compound	space group	system	method	remark	result	experiment
Li2PdH4	I4/mmm	-	G₀W₀@r²SCAN (with r²SCAN's spin-orbit coupling added)	-	computed spin-orbit-corrected G0W0 minimum direct gap 3.74 eV; computed E_g,dir − E_g (G0W0+SOC) 0.73 eV	-
La3Mg2In	P-3m1	-	r²SCAN	-	calculated density 5.15 g/cm3; energy above the convex hull of competing phases 15 meV atom⁻¹; cohesive energy of the solid 3.25 eV atom⁻¹; density of states at the Fermi energy 1.08 per eV per atom	-
K2CuAs	Cmcm	-	r²SCAN+rVV10	-	frequency of the lowest-lying optic mode at the zone centre 66 1/cm; maximum phonon frequency ω_max at Γ (with NAC) 292 1/cm	-
NaCaBO3	P-62m	-	r²SCAN, of the electrons alone, at long wavelengths	-	optical index n 1.615; optical anisotropy Δn 0.070	-
NaBrCl2	R-3m	-	DD-r²SCANH with spin-orbit coupling	-	computed E_g 4.52 eV	-
ordered Rb0.5K0.5Sn2	Imm2	-	r²SCAN, from the optical spectrum	-	Drude plasma energy ħω_p 2.76 eV	-
Cd(SCN)2	P21/c	-	r²SCAN	-	formation energy per atom 0.10 eV atom⁻¹	Cd(SCN)2 (phase not stated): formation enthalpy = 12.43 kcal/mol (298 K)
LaB2C4	Cmmm	-	PBEsol, quasi-harmonic to first order	-	α_L (directional mean, 300 K, PBEsol) 4.1 10⁻⁶/K; mean linear CTE (300–1000 K, PBEsol) 5.3 10⁻⁶/K; PBEsol Grüneisen parameter γ at 300 K 0.82	-
Ta3Sb	Pm-3n	compare: elements	GGA-PBE	-	volume per atom (PBE) 18.59 Å³/atom; PBE formation energy -0.097 eV atom⁻¹	volume = 18.24 Å³/atom (diffraction)
rock salt ScSb	-	-	r²SCAN	-	r2SCAN electron-phonon resistivity at 300 K in the lowest-resistivity direction 16.82 μΩ cm	-
La2C2Cl	P3121	-	r²SCAN	-	magnetic moment per atom 0.00 Bohr magnetons per atom	-
LiDySiO4	Pnma	-	r²SCAN	without LO-TO splitting	highest-frequency Γ mode without LO–TO splitting 1041 1/cm	-